- cubic perovskite F3NiTl in No. 221: DFT (PBEsol) (remark: not the ground state) Poisson's ratio from the Hill-averaged bulk and shear moduli 0.321, longitudinal sound velocity vl (polycrystalline) 4.179 km s⁻¹, aggregate shear-wave velocity VS 2.146 km s⁻¹, θD^el 300.6 K
- LiGaC4N4 in P-43m: DFT (PBEsol) Poisson's ratio from the Hill-averaged bulk and shear moduli 0.439, longitudinal sound velocity vl (polycrystalline) 4.520 km s⁻¹, aggregate shear-wave velocity VS 1.486 km s⁻¹, θD^el 183.3 K
- Au3Co in No. 221, cell parameters taken from CoPt3: HSE06 hybrid DFT Poisson's ratio from the Hill-averaged bulk and shear moduli 0.498, longitudinal sound velocity vl (polycrystalline) 3.842 km s⁻¹, aggregate shear-wave velocity VS 0.249 km s⁻¹, θD^el 34.69 K
- cubic GeTe, under 2 GPa: DFT-LDA Poisson's ratio from the Hill-averaged bulk and shear moduli 0.201; vs measured: GeTe (R3m) at ambient pressure: Poisson's ratio = 0.27 (resonant ultrasound spectroscopy at room temperature)
- CoMoTiW in No. 44, cell parameters taken from TiNbMoCo: r2SCAN meta-GGA Poisson's ratio from the Hill-averaged bulk and shear moduli 0.321, longitudinal sound velocity vl (polycrystalline) 5.382 km s⁻¹, aggregate shear-wave velocity VS 2.762 km s⁻¹, θD^el 373.5 K
- IrMo3N in No. 221: DFT (PBEsol) Poisson's ratio from the Hill-averaged bulk and shear moduli 0.269, longitudinal sound velocity vl (polycrystalline) 6.742 km s⁻¹, aggregate shear-wave velocity VS 3.792 km s⁻¹, θD^el 531.0 K
- IrO2 in No. 205: DFT-LDA Poisson's ratio from the Hill-averaged bulk and shear moduli 0.305, longitudinal sound velocity vl (polycrystalline) 6.632 km s⁻¹, aggregate shear-wave velocity VS 3.515 km s⁻¹, θD^el 554.9 K
- rock-salt CHf in No. 225: DFT (PBEsol) Poisson's ratio from the Hill-averaged bulk and shear moduli 0.195, longitudinal sound velocity vl (polycrystalline) 6.306 km s⁻¹, aggregate shear-wave velocity VS 3.880 km s⁻¹, θD^el 553.0 K; vs measured: Poisson's ratio = 0.166 (NaCl type, 298 K, sample density 11.94 g/cm3, not fully dense), Debye temperature = 552 K (NaCl type, from elastic constants)